Computed values

Task: estimate the r2SCAN meta-GGA result for tetragonal CuHgF4 [I4/mcm, no. 140].
Answer: formation enthalpy -1.7 eV atom⁻¹

Q: What does r²SCAN+U give for tetragonal CrVO4 [I41md, no. 109]?
A: The maximum on-site magnetic moment is 2.30 μB, the spontaneous magnetization is 0.60 T and the energy of the lowest non-ferromagnetic order relative to the ferromagnetic state is 19.4 meV per magnetic atom.
In the lab, CrVO4 (Cmcm) shows an ordered moment of 2.1 μB (powder, for Cr, 4.2 K, low-resolution neutron diffraction).

Q: What does r2SCAN meta-GGA give for monoclinic Ti5O7Cl6 [C2, no. 5]?
A: The calculated minimum direct energy gap is 3.55 eV.

Task: estimate the r²SCAN+U result for Co3Fe2GeO8 [R3m].
Answer: formation enthalpy -1.6 eV atom⁻¹

Q: What does HSE06 hybrid DFT give for rhombohedral HgPd2F6 [R3, no. 146]?
A: The calculated bandgap is 3.1 eV.

Q: What does r2SCAN meta-GGA give for monoclinic MgV2O6 [C2/m, no. 12]?
A: The calculated density is 1.60 g/cm3, the signed distance to the hull of all other phases (positive above) is 47 meV/atom and the E_coh per atom is 5.74 eV atom⁻¹.

Task: estimate the r2SCAN meta-GGA result for monoclinic Ta4BeB7 [C2, no. 5].
Answer: calculated bandgap 0.0 eV

Task: estimate the DFT (PBE) result for Tl3NiCl5 [I4/mcm].
Answer: cell volume per atom 30 Å³ per atom